SCAN gives tetragonal MgLaScO4 (I4mm) a calculated smallest direct gap of 3.384 eV.

Measurements on unstrained Te (P3221) find a band gap of 0.33 eV. hybrid DFT (HSE06) predicts that Te-I (under biaxial strain of -1% in the (0001) plane) has a calculated smallest direct gap of 0.524 eV.

DFT (r2SCAN) predicts that rhombohedral B6P (R-3m) (uniaxially strained by +1% along [0001]) has a calculated smallest direct gap of 2.759 eV.

HSE06@PBE predicts that tetragonal Pb2HfSnO6 (P4/mmm) has a calculated smallest direct gap of 3.659 eV.